With DFT-PBEsol, we obtain for CrCl2 (Pnn2) a cell length a of 5.900 angstrom, a unit-cell edge length b of 6.421 angstrom, a lattice constant c of 3.367 angstrom, a volumetric mass density of 3.200 g cm⁻³ and an average nearest-neighbor distance of 2.339 angstrom. Experimentally, CrCl2 (Pnnm) has a density of 2.88 g/cm³ (298 K).

Calculations on PbSi2C2Sn (P3m1) (-1.5% biaxial strain in the (0001) plane) with rev-vdW-DF2 yield a cell length a of 3.108 angstrom, a lattice constant c of 11.76 angstrom, a volumetric mass density of 6.857 g cm⁻³, an average nearest-neighbor distance of 2.105 angstrom, a shortest center-to-vertex distance in the Pb coordination polyhedron of 2.812 angstrom and a first-shell Pb bond distance (max.) of 3.108 angstrom.

Calculations on BaAgVF$_{7}$ (barium silver vanadium fluoride) (C2) with PBE+U yield a cell length a of 11.53 angstrom, a unit-cell edge length b of 10.43 angstrom, a lattice constant c of 5.852 angstrom and a β (conventional cell) of 116.5 degrees.

With DFT-PBEsol, we obtain for ordered Cd$_{0.5}$Zn$_{0.5}$O (P3m1) ((0001) biaxial strain, ε = +1%) a cell length a of 3.414 angstrom, a lattice constant c of 5.580 angstrom, a volumetric mass density of 6.186 g cm⁻³, an average nearest-neighbor distance of 2.023 angstrom, a shortest center-to-vertex distance in the Cd coordination polyhedron of 2.162 angstrom and a first-shell Cd bond distance (max.) of 2.204 angstrom.

Calculations on MoVS2Se2 (P-6m2) with PBE+D3(BJ) yield a cell length a of 3.217 angstrom, a lattice constant c of 12.01 angstrom, a volumetric mass density of 5.692 g cm⁻³, an average nearest-neighbor distance of 2.438 angstrom, a shortest center-to-vertex distance in the Mo coordination polyhedron of 2.513 angstrom and a first-shell Mo bond distance (max.) of 2.513 angstrom.

With DFT-PBEsol, we obtain for Ti$_{5}$Mo$_{2}$C$_{3}$N$_{4}$ (Imm2) ((100) biaxial strain, ε = -1.5%) a cell length a of 3.036 angstrom, a unit-cell edge length b of 4.188 angstrom, a lattice constant c of 20.84 angstrom, a volumetric mass density of 6.558 g cm⁻³, an average nearest-neighbor distance of 2.091 angstrom and a shortest center-to-vertex distance in the C coordination polyhedron of 2.084 angstrom.

With DFT-r2SCAN, we obtain for Sr3Sn2O7 (Cmcm) a cell length a of 20.59 angstrom, a unit-cell edge length b of 5.808 angstrom, a lattice constant c of 5.731 angstrom, a volumetric mass density of 5.935 g cm⁻³ and an average nearest-neighbor distance of 2.157 angstrom. When it is measured, a = 20.688, b = 5.736, c = 5.71 Å (diffraction, on the paper's own axes).

With DFT-PBE, we obtain for ilmenite-type ZnGeO3 (R-3) a cell length a of 5.045 angstrom, a lattice constant c of 14.08 angstrom, a volumetric mass density of 5.970 g cm⁻³ and an average nearest-neighbor distance of 1.926 angstrom. Measurements on it find a = 4.957, c = 13.86 Å (ilmenite type, high-pressure phase).

Calculations on Hf$_{2}$TiS$_{6}$ (hafnium titanium sulfide) (C2/m) ((001) biaxial strain, ε = -1%) with r2SCAN+D3(BJ) yield a cell length a of 18.26 angstrom, a unit-cell edge length b of 3.521 angstrom, a lattice constant c of 5.828 angstrom, a volumetric mass density of 5.293 g cm⁻³, an average nearest-neighbor distance of 2.466 angstrom and a shortest center-to-vertex distance in the Hf coordination polyhedron of 2.500 angstrom.

Calculations on Ta$_{2}$Nb$_{2}$MoC$_{5}$ (tantalum niobium molybdenum carbide) (R$\bar{3}$m) ((0001) biaxial strain, ε = +1%) with DFT-PBE yield a cell length a of 3.183 angstrom, a lattice constant c of 38.32 angstrom, a volumetric mass density of 10.43 g cm⁻³, an average nearest-neighbor distance of 2.233 angstrom, a shortest center-to-vertex distance in the Mo coordination polyhedron of 2.213 angstrom and a first-shell Mo bond distance (max.) of 2.213 angstrom.

Calculations on PbSnO3 (I4/m) with DFT-PBEsol yield a cell length a of 13.20 angstrom, a lattice constant c of 3.909 angstrom, a volumetric mass density of 7.298 g cm⁻³, an average nearest-neighbor distance of 2.041 angstrom, a shortest center-to-vertex distance in the Sn coordination polyhedron of 1.962 angstrom and a first-shell Sn bond distance (max.) of 2.181 angstrom. Experimentally, PbSnO3 (phase not stated) has a density of 8.1 g/cm³.

With DFT-r2SCAN, we obtain for Ti$_{2}$IrNiSi$_{2}$ (titanium iridium nickel silicide) (Pmn2$_{1}$) ((100) biaxial strain, ε = +3%) a cell length a of 3.617 angstrom, a unit-cell edge length b of 6.405 angstrom, a lattice constant c of 7.344 angstrom, a volumetric mass density of 7.863 g cm⁻³, an average nearest-neighbor distance of 2.448 angstrom and a shortest center-to-vertex distance in the Ir coordination polyhedron of 2.353 angstrom.

Calculations on the Mn-Fe-Pd-Ni compound MnFe$_{2}$Pd$_{2}$Ni$_{7}$ (Pmm2) with DFT-PBE yield a cell length a of 3.624 angstrom, a unit-cell edge length b of 3.653 angstrom, a lattice constant c of 10.93 angstrom, a volumetric mass density of 9.068 g cm⁻³, an average nearest-neighbor distance of 2.534 angstrom and a shortest center-to-vertex distance in the Fe coordination polyhedron of 2.471 angstrom.

Calculations on Ni$_{3}$PdSi$_{4}$ (nickel palladium silicide) (Pm) (uniaxial strain ∥ [010]: +2.4%) with DFT-PBEsol yield a cell length a of 5.165 angstrom, a unit-cell edge length b of 3.475 angstrom, a lattice constant c of 5.608 angstrom, a volumetric mass density of 6.515 g cm⁻³, an average nearest-neighbor distance of 2.299 angstrom and a shortest center-to-vertex distance in the Si coordination polyhedron of 2.237 angstrom.

With DFT-PBEsol, we obtain for GeSi2N4 (Cc) a cell length a of 6.538 angstrom, a unit-cell edge length b of 9.332 angstrom, a lattice constant c of 5.686 angstrom, a volumetric mass density of 4.320 g cm⁻³, an average nearest-neighbor distance of 1.754 angstrom and a β (conventional cell) of 125.0 degrees.

With DFT-PBEsol, we obtain for YMnSi (yttrium manganese silicide) (P4/nmm) a cell length a of 3.879 angstrom, a lattice constant c of 7.063 angstrom, a volumetric mass density of 5.374 g cm⁻³ and an average nearest-neighbor distance of 2.564 angstrom. In experiments on it, a = 3.978, c = 7.152 Å (powder X-ray diffraction).